First-principles data

formula	space group	case	theory	remark	result	experiment
monoclinic Ca3BiMn4O12	#6	-	r²SCAN	-	maximum atomic magnetic moment μ_max 2.74 μB; μ0M 0.71 T; unsigned degree of spin polarisation at EF 100 %; ferromagnetic stabilization energy relative to the lowest competing magnetic order 5 meV per magnetic atom	-
orthorhombic PrNiSi2 (101)	#63	spin-paired calculation	PBEsol	-	E_vac − EF 3.88 eV	-
monoclinic Nb4Ru	#12	-	r²SCAN	-	volumetric mass density 9.23 g/cm³; formation energy ΔEcp relative to the most competing phases 59 meV atom⁻¹; atomization energy per atom 6.55 eV atom⁻¹; N(EF) 0.71 per eV per atom	-
triclinic MnGe2Se4	#2	-	r2SCAN+rVV10	-	formation energy per atom -0.40 eV atom⁻¹	-
SrCaLaBiO6	Pc	-	HSE06	-	average volume per atom 15.2 Å^3/atom	-
cubic Cs2RbSbCl6	#225	-	r2SCAN+rVV10	-	average volume per atom 36.4 Å^3/atom	-
monoclinic SrB2S4	#14	-	r²SCAN	-	total magnetic moment per atom 0.00 μB/atom	-
monoclinic La12Y11ScO24(O2)12	#8	-	r²SCAN	-	formation energy per atom -3.15 eV atom⁻¹	-
hexagonal Sr2Pd12Ga7	#174	-	r²SCAN	-	average volume per atom 17.0 Å^3/atom	-
tetragonal K2MgSnS4 (301)	#82	-	r²SCAN	perhaps lowered by a distortion	surface energy σ 0.45 J m⁻²	-
tetragonal Ti2TaGe2	#127	-	r²SCAN	-	K0 163 GPa	-
tetragonal Ta4Ru (310)	#87	-	r2SCAN+rVV10	-	surface energy σ 3.01 J m⁻²	-
hexagonal Ti3PtC2	#194	-	r²SCAN	-	volumetric mass density 8.27 g/cm³; formation energy ΔEcp relative to the most competing phases 36 meV atom⁻¹; atomization energy per atom 6.79 eV atom⁻¹; N(EF) 0.58 per eV per atom	-
rhombohedral Pt9Ag17As	#160	-	PBEsol	-	total magnetic moment per atom 0.00 μB/atom	-
triclinic Fe3Al2Si3	#2	-	r²SCAN	-	K0 187 GPa	bulk modulus 152 GPa (polycrystal, 98% dense, ultrasonic sound velocities)
orthorhombic KCu2NbSe4	#40	-	r2SCAN+rVV10	-	formation energy per atom -0.84 eV atom⁻¹	-
monoclinic Ho5Rh2O12	#12	-	r²SCAN	4f moments left out; the magnetic order is undecided	maximum atomic magnetic moment μ_max 0.70 μB; μ0M 0.14 T; ferromagnetic stabilization energy relative to the lowest competing magnetic order 1 meV per magnetic atom	-
rhombohedral K2Si (11-23)	#166	-	r2SCAN+rVV10	-	surface energy σ 0.32 J m⁻²	-
CuGe2As3	Cc	(101) surface	r2SCAN+rVV10	-	surface energy σ 0.83 J m⁻²	-
trigonal Ti6O	#162	-	r2SCAN+rVV10	-	volumetric mass density 4.76 g/cm³; formation energy ΔEcp relative to the most competing phases 12 meV atom⁻¹; atomization energy per atom 5.51 eV atom⁻¹; N(EF) 0.61 per eV per atom	-
trigonal Zn17MnW18N36 (10-10)	#164	-	r²SCAN	-	surface energy σ 2.46 J m⁻²	-
triclinic Li8CuTa7O24	#1	-	r²SCAN	the magnetic order is undecided	maximum atomic magnetic moment μ_max 0.63 μB; μ0M 0.06 T; ferromagnetic stabilization energy relative to the lowest competing magnetic order 0.0 meV per magnetic atom	-
triclinic Pt5Cu6	#1	-	r²SCAN	-	volumetric mass density 15.29 g/cm³; formation energy ΔEcp relative to the most competing phases 45 meV atom⁻¹; atomization energy per atom 4.84 eV atom⁻¹; N(EF) 0.58 per eV per atom	-
tetragonal ZrTi4C5	#87	-	r²SCAN	-	K0 251 GPa	-
La2Ti3O9	Pmmm	(310) surface	r²SCAN	-	surface energy σ 1.19 J m⁻²	-
rhombohedral HgPt2S3	#166	-	HSE06	-	computed minimum direct energy gap 0.91 eV; computed electronic band gap Eg with SOC included 0.00 eV	-
orthorhombic Ca2Bi2Se5	#62	-	r2SCAN+rVV10	-	computed band-gap energy 1.07 eV	-
monoclinic Sc2Ge2O7	#14	-	r2SCAN+rVV10	-	formation energy per atom -2.74 eV atom⁻¹	-
cubic Gd3Al5O12	#230	B interstitial	r²SCAN	-	binding energy (BE) of one additional B atom -5.70 eV; relaxation volume of one B interstitial 15.4 Å3; change in the cell's net magnetic moment due to a single boron interstitial 1 μB	-
Er2Cu3Si	Pmm2	-	RPBE	-	RPBE adsorption energy of O -2.16 eV; CO adsorption energy (RPBE) -1.11 eV; DFT-RPBE adsorption energy of atomic oxygen minus that of CO -1.04 eV	-
cubic LiMgPdAl (110)	#216	-	r²SCAN	-	surface energy σ 1.14 J m⁻²	-
Fe3Ni4	I4/mmm	(107) surface	r²SCAN	-	E_vac − EF 4.91 eV	-